We ran HISS on Ga2Al3PSb4 (#160) and found that its V/N is 27 Å^3/atom.
When Y2Rh3Si (#166) is calculated with DFT (PBEsol), the formation energy per atom is -1.0 eV/atom.
We ran MACE-MPA-0 (machine-learned potential) on Sc2GeS (P63/mmc) and found that its formation energy per atom is -1.3 eV/atom.
We ran DFT (r2SCAN) on Ru2CoAl3 (#123) and found that its V/N is 13 Å^3/atom.
We ran SevenNet-0 (machine-learned potential) on Mg2TeO5 (#63) and found that its V/N is 13 Å^3/atom.
We ran DFT (r2SCAN) on iron platinum (#129) (remark: doubtful: it relaxed to a cell whose proportions differ from the given one's by over 8%) and found that its V/N is 14 Å^3/atom. When FePt (P4/mmm) is measured, the volume is 13.80 Å³/atom (diffraction).
When Nb2MoAu2 (I4/mmm) is calculated with DFT (PBEsol), the ρλ figure of merit for basal-plane transport is 17.77 10⁻¹⁶ Ω m², the ρλ along the c-axis is 12.63 10⁻¹⁶ Ω m², the Voigt-Reuss-Hill Poisson ratio ν_VRH is 0.346, the polycrystalline P-wave velocity is 4.828 km/s, the speed of sound (shear waves, polycrystal) is 2.342 km/s and the Debye temperature (elastic) is 306.2 K.
When TiNbRh2Pt2Zn2 (C222) is calculated with DFT (PBEsol), the electronic DOS in a window of about ±0.2 eV centered on the Fermi energy is 0.363 states/eV per atom, the Hill-averaged shear modulus GH is 83.60 GPa, the polycrystalline Young's modulus (Hill) is 223.3 GPa, the Voigt-Reuss-Hill Poisson ratio ν_VRH is 0.336, the polycrystalline P-wave velocity is 5.191 km/s and the speed of sound (shear waves, polycrystal) is 2.582 km/s.
When SrMgZn2Ge2 (#164) (-2.4% biaxial strain in the (0001) plane, other dimensions held) is calculated with DFT (LDA), the electronic DOS in a window of about ±0.2 eV centered on the Fermi energy is 0.167 states/eV per atom.
We ran SevenNet-0 (machine-learned potential) on rutile vanadium dioxide (+1.5% biaxial strain in the (110) plane, other dimensions held) and found that its elastic strain energy is 7.579 meV/atom and its direction-averaged in-plane stress σip (positive for tension) is 6.348 GPa.
We ran EAM (force field) on Co2Fe7 (#162) and found that its V/N is 12 Å^3/atom.
When Ti3Mo2Co (#123) is calculated with DFT (r2SCAN), the electronic DOS in a window of about ±0.2 eV centered on the Fermi energy is 1.016 states/eV per atom, the spin polarization ratio near the Fermi energy is 5.51 % and the largest local magnetic moment (spin contribution) is 1.246 Bohr magnetons.